First-principles data

GAM gives NiB2SiO6 in R-3 a net magnetization of 0.20 μ_B/atom.
DFT-PBEsol predicts that Al$_3$NiNb$_2$ in P6$_3$/mmc (-1.2% (10-10) biaxial strain) has a DOS within ~0.4 eV of E$_F$ of 0.460 states/eV per atom, a ΔE vs. the undeformed cell of 5.276 meV per atom and an average in-plane stress (tensile positive) of -4.722 GPa.
DFT-PBEsol predicts that wurtzite SiC has a θ$_D$ from the mean sound velocity of 1135 K. Experiment gives SiC (phase not stated) a Debye temperature of 1200 K (298 K).
PET-MAD-S 1.6 (machine-learned potential) predicts that KTlCl4 in I41/a has an average volume per atom of 30.8 Å^3/atom. Experiment gives it a volume of 30.33 Å³/atom (diffraction).
PET-OMat-S (machine-learned potential) predicts that ordered Mg$_{0.5}$Cd$_{0.25}$Hg$_{0.25}$Te in I-4 (+3% (001) biaxial strain) has a ΔE vs. the undeformed cell of 6.506 meV per atom and an average in-plane stress (tensile positive) of 0.998 GPa.
hybrid DFT (HSE06) predicts that AgScCa$_2$S$_4$ in P2/m (uniaxially strained by +2.4% along [100]) has a calculated minimum direct band gap of 2.064 eV, a hole eff. mass (directional harmonic avg.) of 0.576 mₑ, a ΔE vs. the undeformed cell of 3.537 meV per atom and a uniaxial tensile stress (negative in compression) of 2.320 GPa.
HSE06+D3(BJ) predicts that C$_6$H$_8$O$_4$ in P1 (P = 4 GPa) has a calculated E$_g$ of 4.57 eV.
DFT (r2SCAN) gives ordered Hg$_{0.5}$Mg$_{0.5}$Se$_{0.5}$Te$_{0.5}$ in Pmn2$_1$ a formation energy from the elements of -0.76 eV per atom.
WC gives SnCd$_4$S$_2$Se$_3$ in R-3m a DOS within ~0.2 eV of E$_F$ of 0.120 states/eV per atom.
hybrid DFT (HSE06) predicts that CoNiAl12 in P-1 (-1.2% uniaxial strain along [001]) has a DOS within ~0.4 eV of E$_F$ of 0.305 states/eV per atom.
DFT-PBEsol gives Co2WSi2 in I4/mmm a DOS within ~0.2 eV of E$_F$ of 0.745 states/eV per atom, a G$_{Hill}$ of 88.97 GPa, an E$_{VRH}$ of 238.0 GPa, a C11 of 335.0 GPa, a C12 of 211.1 GPa and a C13 of 178.2 GPa.
DFT (r2SCAN) predicts that Ba$_3$GeS$_4$ in P4/mmm (constrained to the Ba$_3$SnS$_4$ lattice) has a hole eff. mass (directional harmonic avg.) of 0.400 mₑ.
GFN1-xTB (tight binding) gives Ti$_5$ScN$_6$ in C2/m a bulk modulus K of 201 GPa.
DFT-PBEsol gives Bi$_3$Rh$_4$Ti$_4$As in P-43m an average volume per atom of 19.0 Å^3/atom.
DFT (r2SCAN) gives PtNiTa in C2/m (P = 3 GPa) (remark: doubtful: the average over energy may be far from the value at the Fermi level itself, and can even change the other way) a DOS within ~0.4 eV of E$_F$ of 0.409 states/eV per atom.
DFT (r2SCAN) gives Ca2IrZnO6 in R3 a calculated density of 6.111 g cm⁻³, a ⟨d$_{NN}$⟩ of 2.023 Å, an a-axis lattice constant of 5.548 Å, a lattice constant c of 13.26 Å and a ⟨d$_{NN}$⟩ (Ca site, 6-fold coordination) of 2.449 Å.
MACE-MPA-0 (machine-learned potential) predicts that Ge$_5$Si$_{10}$C in P3m1 has a G$_{Hill}$ of 43.16 GPa, an E$_{VRH}$ of 108.5 GPa, a C11 of 135.4 GPa, a C12 of 53.03 GPa, a C13 of 32.15 GPa and a C33 of 165.0 GPa.
r²SCAN+D3(BJ) gives PtNbZr$_2$S$_8$ in Imm2 a formation energy from the elements of -1.18 eV per atom.
SOGGA gives inverse perovskite InTi$_3$N (biaxially strained by +2% in the (001) plane, cell otherwise fixed) a ΔE vs. the undeformed cell of 11.02 meV per atom and an average in-plane stress (tensile positive) of 6.237 GPa.
hybrid DFT (HSE06) predicts that Si2H2Cl4 in P21/c (on the lattice of Ge2H2Cl4) has a calculated minimum direct band gap of 5.734 eV.
LDA+U predicts that CuTl$_5$O$_2$Te in P4/mmm has a DOS within ~0.2 eV of E$_F$ of 0.255 states/eV per atom.
hybrid DFT (HSE06) predicts that B1 ZnO (uniaxially strained by -1% along [111]) (remark: doubtful) has a hole eff. mass (directional harmonic avg.) of 0.740 mₑ. In experiments on unstrained ZnO (wurtzite, P63mc), the hole mass is 0.59 m_e.
DFT (r2SCAN) gives ScCs$_2$Cl$_5$ in P4/mmm (remark: doubtful) an average electron effective mass of 2.72 mₑ.
optB88-vdW predicts that TiMnTe4 in C2/m (at 2 GPa) has a DOS within ~0.2 eV of E$_F$ of 0.462 states/eV per atom, a spin polarization near the Fermi level of 48.80 % and a maximum site-projected spin moment of 3.232 μ_B.
PET-OMat-S (machine-learned potential) gives PbCu$_3$ in I4/mmm an average volume per atom of 15.7 Å^3/atom.
HSE06+D3 gives C$_{28}$H$_{30}$O$_2$S$_2$ in P-1 (P = 2 GPa) an average electron effective mass of 1.51 mₑ.
HISS predicts that C15 Al$_2$Pu (remark: not the ground state) has a spin polarization near the Fermi level of 79.22 % and a maximum site-projected spin moment of 5.176 μ_B.
hybrid DFT (HSE06) predicts that CaCd2SSe2 in Imm2 has a formation energy from the elements of -1.16 eV per atom.
DFT-PBEsol gives TiMnFe2Ir2Al2 in P-4m2 (P-4m2 order with 100% unlike pairs) an a-axis lattice constant of 4.153 Å, a lattice constant c of 5.863 Å, a calculated density of 10.72 g cm⁻³ and a ⟨d$_{NN}$⟩ of 2.530 Å.
DFT (r2SCAN) gives ScBaO$_6$I in P312 a formation energy from the elements of -2.18 eV per atom.
MS-PBEl predicts that V$_2$Lu in P6/mmm has a formation energy from the elements of 0.42 eV per atom.
WC gives LiNa$_2$SbSe$_4$ in I-4 (constrained to the Na$_2$LiPSe$_4$ lattice) a hole eff. mass (directional harmonic avg.) of 0.782 mₑ.